When beta-InSe is calculated with HSE06@PBE, the theoretical band gap is 0.98 eV. When InSe (P63/mmc) is measured, the band gap is 1.34 eV (as the energy of the lowest free exciton, at 17 K, by optical absorption, on a single crystal).